First-principles data

DFT (PBEsol) gives face-centered cubic Li an a-axis length of 4.324 angstrom, a density of 0.570 g/cm3 and an average distance from each atom to its closest neighbor of 3.057 angstrom. As measured, it has a = 4.388 Å (γ, cF4, cold worked below 72 K) and a density of 0.5445 g/cm³ (ccp, 78 K).
r2SCAN meta-GGA predicts that NaNCO (R3m) ((11-20) plane strained biaxially by -1%) has an a-axis length of 3.543 angstrom, a cell parameter along the c axis of 14.92 angstrom, a density of 1.978 g/cm3, an average distance from each atom to its closest neighbor of 1.500 angstrom, a d_min(Na–first shell) of 2.406 angstrom and a longest Na–neighbour distance in the first coordination sphere of 2.441 angstrom. When unstrained NaNCO (F5_1 type, R3m) is measured, the density is 1.937 g/cm³. When unstrained NaNCO (R3m) is measured, a = 3.576, c = 15.1 Å.
DFT (PBEsol) predicts that carobbiite (KF) has an a-axis length of 5.293 angstrom, a density of 2.603 g/cm3, an average distance from each atom to its closest neighbor of 2.646 angstrom and a mean bond length at the K site for 6-fold coordination of 2.646 angstrom. As measured, it has a = 5.344 Å (NaCl structure, 298 K) and a density of 2.49 g/cm³ (293 K).
DFT (PBEsol) predicts that AlN has an a-axis length of 3.113 angstrom, a cell parameter along the c axis of 4.982 angstrom, a density of 3.256 g/cm3, an average distance from each atom to its closest neighbor of 1.891 angstrom, a d_min(Al–first shell) of 1.891 angstrom and a longest Al–neighbour distance in the first coordination sphere of 1.903 angstrom. Measurements on AlN (P63mc) find a = 3.112, c = 4.982 Å (wurtzite) and a density of 3.26 g/cm³ (wurtzite, 300 K).
r2SCAN meta-GGA predicts that ZrSiC2 (P3m1) (-1.5% biaxial strain in the (0001) plane) has an a-axis length of 3.327 angstrom, a cell parameter along the c axis of 5.487 angstrom, a density of 4.524 g/cm3, an average distance from each atom to its closest neighbor of 1.949 angstrom, a d_min(Si–first shell) of 1.856 angstrom and a longest Si–neighbour distance in the first coordination sphere of 1.991 angstrom.
DFT (PBEsol) gives hexagonal close-packed Lu an a-axis length of 3.449 angstrom, a cell parameter along the c axis of 5.358 angstrom, a density of 10.53 g/cm3 and an average distance from each atom to its closest neighbor of 3.338 angstrom. In the lab, it shows a = 3.503, c = 5.551 Å (hcp) and a density of 9.74 g/cm³ (hexagonal close packed, 293 K).
DFT (PBEsol) gives α-Ti (P63/mmc) (-1.2% biaxial strain in the (0001) plane) an a-axis length of 2.867 angstrom, a cell parameter along the c axis of 4.634 angstrom, a density of 4.819 g/cm3, an average distance from each atom to its closest neighbor of 2.848 angstrom, a d_min(Ti–first shell) of 2.848 angstrom and a longest Ti–neighbour distance in the first coordination sphere of 2.867 angstrom. In experiments on unstrained Ti (P63/mmc), a = 2.95, c = 4.72 Å and the density is 4540 kg/m³ (at STP).
DFT (PBEsol) predicts that PtAgCu2 (I-4m2) has an a-axis length of 3.759 angstrom, a cell parameter along the c axis of 7.743 angstrom, a density of 13.05 g/cm3 and an average distance from each atom to its closest neighbor of 2.658 angstrom.
DFT (PBEsol) predicts that tetragonal LaC2 (I4/mmm) (pressurized to 8 GPa) has an a-axis length of 3.787 angstrom, a cell parameter along the c axis of 6.430 angstrom, a density of 5.867 g/cm3, an average distance from each atom to its closest neighbor of 1.717 angstrom, a d_min(C–first shell) of 1.291 angstrom and a longest C–neighbour distance in the first coordination sphere of 1.291 angstrom. Experiment gives LaC2 (body-centred tetragonal, I4/mmm) at ambient pressure a = 3.94, c = 6.572 Å. Experiment gives LaC2 (α, tetragonal, I4/mmm) at ambient pressure a density of 5.35 g/cm³ (X-ray).
DFT (PBEsol) gives hexagonal close-packed Y an a-axis length of 3.598 angstrom, a cell parameter along the c axis of 5.594 angstrom, a density of 4.707 g/cm3 and an average distance from each atom to its closest neighbor of 3.484 angstrom. As measured, it has a = 3.67 Å (hexagonal) and a density of 4.47 g/cm³ (hcp, 298 K).
r2SCAN meta-GGA gives galena (PbS) (Fm-3m) (pressurized to 4.5 GPa) an a-axis length of 5.842 angstrom, a density of 7.969 g/cm3, an average distance from each atom to its closest neighbor of 2.921 angstrom, a d_min(Pb–first shell) of 2.921 angstrom, a longest Pb–neighbour distance in the first coordination sphere of 2.921 angstrom and a relative change in volume ΔV/V_0 of -6.512 %. As measured, PbS (Fm-3m) at ambient pressure has a = 5.93 Å (single crystal, 300 K). As measured, PbS (galena, Fm-3m) at ambient pressure has a density of 7.597 g/cm³ (at STP).
DFT (PBEsol) gives Li3Ga2 (R-3m) an a-axis length of 4.306 angstrom, a cell parameter along the c axis of 13.68 angstrom, a density of 3.633 g/cm3 and an average distance from each atom to its closest neighbor of 2.639 angstrom. In experiments on it, a = 4.367, c = 13.896 Å (Al2Li3 type).
DFT (PBEsol) predicts that diamond-cubic Ge (Fd-3m) (at 3 GPa) has an a-axis length of 5.597 angstrom, a density of 5.504 g/cm3, an average distance from each atom to its closest neighbor of 2.423 angstrom, a d_min(Ge–first shell) of 2.423 angstrom, a longest Ge–neighbour distance in the first coordination sphere of 2.423 angstrom and a relative change in volume ΔV/V_0 of -3.967 %. Measurements on Ge (diamond type, Fd-3m) at ambient pressure find a density of 5.35 g/cm³. Measurements on Ge (diamond, Fd-3m) at ambient pressure find a = 5.65 Å (290 K).
DFT (PBEsol) predicts that ZnSiN2 (P3m1) (pressurized to 1.5 GPa) has an a-axis length of 3.035 angstrom, a cell parameter along the c axis of 5.198 angstrom, a density of 4.864 g/cm3, an average distance from each atom to its closest neighbor of 1.777 angstrom, a d_min(N–first shell) of 1.652 angstrom and a longest N–neighbour distance in the first coordination sphere of 2.073 angstrom.
DFT (PBEsol) gives cubic HgTe (F-43m) an a-axis length of 6.517 angstrom, a density of 7.875 g/cm3, an average distance from each atom to its closest neighbor of 2.822 angstrom and a mean bond length at the Hg site for 4-fold coordination of 2.822 angstrom. As measured, HgTe (F-43m) has a = 6.453 Å and a density of 8.1 g/cm³.
DFT (PBEsol) gives NaTlO2 (R-3m) (pressurized to 4.5 GPa) an a-axis length of 3.329 angstrom, a cell parameter along the c axis of 16.06 angstrom, a density of 8.387 g/cm3, an average distance from each atom to its closest neighbor of 2.315 angstrom, a d_min(O–first shell) of 2.286 angstrom and a longest O–neighbour distance in the first coordination sphere of 2.400 angstrom. In the lab, NaTlO2 (CsCl2I type, R-3m) at ambient pressure shows a = 3.351, c = 16.52 Å.
DFT (PBEsol) gives B2 CsBr (pressurized to 4 GPa) an a-axis length of 4.021 angstrom, a density of 5.434 g/cm3, an average distance from each atom to its closest neighbor of 3.483 angstrom, a d_min(Br–first shell) of 3.483 angstrom, a longest Br–neighbour distance in the first coordination sphere of 3.483 angstrom and a relative change in volume ΔV/V_0 of -15.08 %. Measurements on CsBr (CsCl type, Pm-3m) at ambient pressure find a = 4.296 Å and a density of 4.44 g/cm³ (293 K).
DFT (PBEsol) predicts that HgZnSe2 (R3m) has an a-axis length of 4.154 angstrom, a cell parameter along the c axis of 20.53 angstrom, a density of 6.883 g/cm3 and an average distance from each atom to its closest neighbor of 2.499 angstrom.
r2SCAN meta-GGA gives TiSiC2 (R3m) an a-axis length of 3.183 angstrom, a cell parameter along the c axis of 16.03 angstrom, a density of 3.540 g/cm3 and an average distance from each atom to its closest neighbor of 1.930 angstrom.
DFT (PBEsol) predicts that cubic BAs (F-43m) has an a-axis length of 4.778 angstrom, a density of 5.221 g/cm3 and an average distance from each atom to its closest neighbor of 2.069 angstrom. Measurements on BAs (F-43m) find a = 4.778 Å (cubic) and a density of 5.22 g/cm³ (zincblende, 300 K).
DFT (PBEsol) predicts that rock-salt ZrN (Fm-3m) (pressurized to 4 GPa) has an a-axis length of 4.531 angstrom, a density of 7.516 g/cm3, an average distance from each atom to its closest neighbor of 2.265 angstrom, a d_min(N–first shell) of 2.265 angstrom, a longest N–neighbour distance in the first coordination sphere of 2.265 angstrom and a relative change in volume ΔV/V_0 of -1.431 %. As measured, ZrN (B1, Fm-3m) at ambient pressure has a density of 7.3 g/cm³ (X-ray). As measured, ZrN (NaCl type, Fm-3m) at ambient pressure has a = 4.567 Å.
r2SCAN meta-GGA gives ordered Sn0.25Si0.75 (P3m1) ((0001) plane strained biaxially by +1%) an a-axis length of 4.066 angstrom, a cell parameter along the c axis of 6.667 angstrom, a density of 3.531 g/cm3, an average distance from each atom to its closest neighbor of 2.432 angstrom, a d_min(Si–first shell) of 2.366 angstrom and a longest Si–neighbour distance in the first coordination sphere of 2.610 angstrom.
DFT (PBEsol) predicts that ordered Mg0.5Hg0.5S (P-4m2) ((001) plane strained biaxially by -2%) has an a-axis length of 4.031 angstrom, a cell parameter along the c axis of 5.829 angstrom, a density of 5.067 g/cm3, an average distance from each atom to its closest neighbor of 2.463 angstrom, a d_min(Hg–first shell) of 2.538 angstrom and a longest Hg–neighbour distance in the first coordination sphere of 2.538 angstrom.
DFT (PBEsol) gives Ti2TaRu3 (P4/mmm) an a-axis length of 3.069 angstrom, a cell parameter along the c axis of 9.276 angstrom, a density of 11.02 g/cm3 and an average distance from each atom to its closest neighbor of 2.654 angstrom.